Computed values

triclinic ordered MgSn0.25Ge0.25Si0.5N2 (space group No. 1), +1.5% [100] uniaxial strain | PBE | calculated lowest direct bandgap 2.741 eV
SiSn (space group C2/c), -1% biaxial strain in the (001) plane | PW91 | calculated lowest direct bandgap 0.672 eV
ordered Sn0.5Ge0.5SSe, two-dimensional (2D) nanosheet, uniaxial Δa/a0 = +2%, with a the shortest lattice vector | HSE06@PBE | calculated lowest direct bandgap 1.141 eV
trigonal ordered InSe0.5S0.5 (space group No. 156), at a pressure of 4.5 GPa | PBE+D3(BJ) | calculated lowest direct bandgap 0.728 eV
Ta3N5 (space group Cmcm) | HSE06@PBE | calculated lowest direct bandgap 2.625 eV
cubic ordered MgTe0.75Se0.25 (space group No. 215) | HSE06 | calculated lowest direct bandgap 2.886 eV
trigonal ordered Hf0.5Zr0.5SSe (space group No. 164), +2% (0001) biaxial strain | LDA | calculated lowest direct bandgap 0.968 eV
hexagonal lead sulphide (space group No. 194) | PBE0 (remark: doubtful: the run may have ended in a false, metastable or unconverged electronic or spin state) | calculated lowest direct bandgap 0.188 eV; vs experiment: PbS (rocksalt, Fm-3m): smallest direct gap 0.41 eV (300 K)
monoclinic ordered CdS0.125Se0.875 (space group No. 6), +4.5% shear, axes [100] and [010] | PBE | calculated lowest direct bandgap 0.695 eV
cubic carbon (space group No. 227), +1% (111) biaxial strain | HSE06@PBE | calculated lowest direct bandgap 6.766 eV; vs experiment: unstrained C (diamond, Fd-3m): smallest direct gap 7.02 eV (single crystal, 295 K, type IIb, optical)
rhombohedral ordered Ge0.125Si0.875C (space group No. 160), +1.6% (0001) biaxial strain | HSE06 | calculated lowest direct bandgap 3.745 eV
tetragonal scandium oxysulphide (space group No. 139) | PBE | calculated lowest direct bandgap 2.310 eV
orthorhombic HfMg2O4 (space group No. 74) | PBEsol (remark: doubtful) | calculated lowest direct bandgap 4.234 eV
tetragonal ordered Hf0.75Zr0.25O2 (space group No. 111), -3% [001] uniaxial strain | PBEsol | calculated lowest direct bandgap 4.058 eV
orthorhombic ordered Mg0.5Zn0.5O (space group No. 26) | PBE | calculated lowest direct bandgap 2.023 eV; vs experiment: Mg0.5Zn0.5O (alloy, P63mc): band gap 4.5 eV (film)
GST-124, two-dimensional (2D) nanosheet, uniaxial strain of +1% in the sheet plane, transverse to the shortest primitive vector | HSE06@PBE | calculated lowest direct bandgap 0.778 eV